Task: estimate the BEEF-vdW result for cubic AlCu (space group Pm-3m, cubic) (+2.4% biaxial strain in the (001) plane).
Answer: N(E) within ~0.2 eV of E_F 0.306 states/eV per atom, Fermi velocity averaged over the Fermi surface 9.588 10⁵ m/s and half-trace of the in-plane stress tensor (compression negative) -2.016 GPa

Task: estimate the r²SCAN+SOC result for monoclinic Hf5Te (space group C2/m, monoclinic).
Answer: N(E) within ~0.2 eV of E_F 0.739 states/eV per atom

Q: What does GGA-PBEsol give for rhombohedral Cu3Sc2Mg2 (space group R-3m, rhombohedral)?
A: The N(E) within ~0.2 eV of E_F is 0.551 states/eV per atom, the isotropic shear modulus μ (Hill approximation) is 29.05 GPa, the polycrystalline Young's modulus (Hill) is 76.64 GPa, the second-order elastic constant C11 is 118.8 GPa, the second-order elastic constant C12 is 74.98 GPa and the second-order elastic constant C13 is 34.84 GPa.

Task: estimate the r²SCAN result for alpha-Ti (+5.4% shear strain between [0001] and [11-20]).
Answer: N(E) within ~0.2 eV of E_F 0.985 states/eV per atom, Fermi velocity averaged over the Fermi surface 2.976 10⁵ m/s, free-carrier plasma energy averaged over all directions 3.874 eV, direction-averaged ρλ 11.87 10⁻¹⁶ Ω m², strain energy E_s 8.556 meV atom⁻¹ and τ 2.806 GPa
As measured, unstrained Ti (P63/mmc) has a plasma energy of 2.52 eV (Drude fit by eye to infrared optical constants).